WMoSe4 [P-6m2] was studied in hybrid DFT (HSE06), where its calculated Eg (direct) equals 1.825 eV. In the lab, WMoSe4 (alloy, P63/mmc) shows a smallest direct gap of 1.56 eV (optical absorption at room temperature).
MgZnO2 [P3m1] (+1.6% uniaxial strain along [0001], other dimensions held) was studied in WC, where its calculated VBM–CBM gap equals 1.57 eV. Experimentally, Mg0.5Zn0.5O (alloy) has a band gap of 4.5 eV (film, metastable solid solution).
Within WC, Pb₂ZrNbO₆ [P4/mmm] (uniaxial strain ε = +3% along [110]) is found to have a volume per atom of 13.9 Å^3/atom.
ScNi2 [Fd-3m] was studied in DFT (PBE), where its DOS near EF (about ±0.2 eV) equals 0.763 states/eV per atom.
AlIn3SbP3 [R3m] was studied in MACE-MPA-0 (machine-learned potential), where its incompressibility equals 64 GPa.
InGaBiI [P63mc] was studied in DFT (PBEsol) (remark: doubtful), where its DOS near EF (about ±0.2 eV) equals 0.083 states/eV per atom.
Within DFT (PBE), Ta₅VN₃ [Cm] is found to have a volume per atom of 13.0 Å^3/atom.
Within WC, WMoGe₂Si₂ [Amm2] (+1% biaxial strain parallel to (001)) (remark: doubtful) is found to have a DOS near EF (about ±0.2 eV) of 0.154 states/eV per atom.
TaNb5P6 [Imm2] (-2.4% biaxial strain in the (010) plane) was studied in DFT (PBE), where its DOS near EF (about ±0.4 eV) equals 0.234 states/eV per atom, its strain energy equals 18.86 meV atom⁻¹ and its direction-averaged in-plane stress σip (positive for tension) equals -7.921 GPa.
Al₂AsSb [P3m1] (-3% biaxial strain parallel to (0001)) was studied in B3PW91, where its calculated VBM–CBM gap equals 1.52 eV.
Within DFT (PBE), Ba₃PbF₈ [Pm-3m] is found to have a heat of formation of -3.53 eV atom⁻¹.
Within MACE-MPA-0 (machine-learned potential), Sn6C5Ge [P31m] is found to have a heat of formation of 0.70 eV atom⁻¹.
Within PET-OMAD-S (machine-learned potential), CdSn₂SSe₂ [P3m1] is found to have a Hill-averaged shear modulus GH of 21.02 GPa, a Young's modulus (Voigt–Reuss–Hill average) of 56.44 GPa, a single-crystal elastic constant C11 of 85.62 GPa, a single-crystal elastic constant C12 of 44.49 GPa, a single-crystal elastic constant C13 of 49.62 GPa and a single-crystal elastic constant C33 of 78.13 GPa.
Cd₂STe [P3m1] was studied in HSEsol, where its calculated Eg (direct) equals 0.827 eV.
Within PET-OMAD-S (machine-learned potential), a freestanding sheet of WMoS₄ (in-plane strain: +1.5%, biaxial) is found to have a strain energy of 6.869 meV atom⁻¹ and a mean in-plane stress (σxx + σyy)/2 (negative in compression) of 2.494 N/m.
Within DFT (PBE), Cu₂TlTe₂ [I4/mmm] is found to have a DOS near EF (about ±0.2 eV) of 0.352 states/eV per atom.